{"formula": "NiAl", "case": "(110) film, about 8 Å thick, with Mn for the outermost Al", "xc": "GGA-PBEsol", "workfunction [eV]": 4.78}
{"formula": "FeNi2", "sg": "I4/mmm", "xc": "GGA-PBE", "lowest optical phonon frequency at Γ (imaginary shown as negative) [cm-1]": 173.4}
{"formula": "Li4NaAg3S4", "sg": "P-43m", "xc": "SevenNet-0 (machine-learned potential)", "bulk modulus B0 [GPa]": 45}
{"formula": "orthorhombic WSiGe", "sg": "No. 59", "case": "Zr at the W position (Zr_W) (next to 6 Ge and 4 Si), 1 in 8", "xc": "GGA-PBE", "density of states within about 0.4 eV of the Fermi energy [states/eV per atom]": 0.255}
{"formula": "monoclinic Ag2In5", "sg": "No. 12", "xc": "r²SCAN", "remark": "doubtful: it includes the strain energy of another functional's geometry", "E_f [eV atom⁻¹]": 0.05}
{"formula": "spinel Zr3N4", "case": "Al at the Zr position (Al_Zr) (4-fold site), 4.17% Al", "xc": "GGA-PBE", "cell parameter a [Å]": 9.132, "avg. dopant–NN distance (4 neighbors) [Å]": 2.013, "relative change in volume per atom [%]": -0.917}
{"formula": "(001) tetragonal CuZr2 surface", "sg": "No. 139", "case": "22.1 Å film", "xc": "DFT-LDA", "remark": "doubtful: it includes the strain energy of another functional's geometry", "γ_surf [J/m^2]": 2.39}
{"formula": "Nb5CN4", "sg": "I4/m", "case": "(001) surface, 6.6 Å film", "xc": "GGA-PBE", "γ_surf [J/m^2]": 1.37}
{"formula": "CsAlO2", "sg": "Fd-3m", "xc": "HSE", "calculated E_gap [eV]": 5.90}
{"formula": "tetragonal GeS2", "sg": "No. 137", "case": "nanosheet, 1 layer", "xc": "PBEsol+D3", "directionally averaged hole effective mass (harmonic mean) [m_0]": 0.675}
{"formula": "ε-GaTe", "sg": "P-6m2", "case": "sheet, 3 layers", "xc": "HSE06@PBE", "calculated direct gap Eg,dir [eV]": 1.514, "measured": "GaTe (P63/mmc): smallest direct gap = 1.45 eV (film, optical transmission)"}
{"formula": "(100) tetragonal In4GaAs2Bi3 surface", "sg": "No. 119", "case": "6.9 Å film", "xc": "SevenNet-0 (machine-learned potential)", "γ_surf [J/m^2]": 0.29}
{"formula": "trigonal Rb2PdC2", "sg": "No. 164", "xc": "PET-OMat-S+D3(BJ) (machine-learned potential)", "cell volume per atom [A^3/atom]": 26.2, "measured": "volume = 26.30 Å³/atom (diffraction)"}
{"formula": "TaPtAs2Br2", "sg": "Pm", "case": "sheet, 2 layers", "xc": "GGA-PBE", "density of states within about 0.2 eV of the Fermi energy [states/eV per atom]": 0.517}
{"formula": "orthorhombic Co3B", "sg": "No. 62", "xc": "GGA-PBEsol", "cell parameter a [Å]": 5.085, "lattice parameter b [Å]": 6.533, "c-axis lattice parameter [Å]": 4.342, "density ρ [g/cc]": 8.638, "avg. NN distance rNN [Å]": 2.013, "shortest interatomic distance [Å]": 2.000, "measured": "a = 5.221, b = 6.631, c = 4.408 Å (diffraction, on the paper's own axes), density = 8.131 g/cm³ (X-ray)"}
{"formula": "hexagonal NbWB4", "sg": "No. 187", "xc": "GGA-PBE", "cell parameter a [Å]": 3.038, "c-axis lattice parameter [Å]": 14.35}
{"formula": "(010) orthorhombic ZnSiN2 surface", "case": "12.6 Å film", "xc": "HSE06@PBE", "calculated direct gap Eg,dir [eV]": 4.090}
{"formula": "GaAl4As4Sb", "sg": "R3m", "xc": "GGA-PBEsol", "E_f [eV atom⁻¹]": -0.35}
{"formula": "rhombohedral Al2NP", "sg": "No. 160", "case": "under -1.5% of biaxial strain in the (0001) plane (on the ordered crystal's own axes)", "xc": "r2SCANh", "calculated largest energy gap near the Fermi level [eV]": 0.269, "calculated HOMO-LUMO energy gap ΔEHL [eV]": 0.269}
{"formula": "tetragonal LaBiO2I2", "sg": "No. 99", "case": "nanosheet, 1 layer", "xc": "SevenNet-0+D3(BJ) (machine-learned potential)", "E_f [eV atom⁻¹]": -2.06}
{"formula": "(100) tetragonal ZrO2 surface", "sg": "No. 137", "case": "10.8 Å film", "xc": "HSE06@PBE", "calculated direct gap Eg,dir [eV]": 5.399, "measured": "ZrO2 (tetragonal, P42/nmc): smallest direct gap = 5.87 eV (film, nanostructure, 5 nm layers in Al2O3 nanolaminate, Al2O3 absorption subtracted, optical transmission and reflection)"}
{"formula": "trigonal ordered Hf0.75Zr0.25Se2", "sg": "No. 164", "case": "nanosheet, 2 layers", "xc": "MACE-MPA-0+D3(BJ) (machine-learned potential)", "cleavage energy [J/m^2]": 0.47}
{"formula": "O3-type NaCoO2", "xc": "r2SCAN+rVV10", "calculated E_gap [eV]": 1.78}
{"formula": "(010) monoclinic ordered Sn0.5Si2Ge1.5C surface", "sg": "No. 8", "case": "5.5 Å film", "xc": "GGA-PBEsol", "workfunction [eV]": 4.89}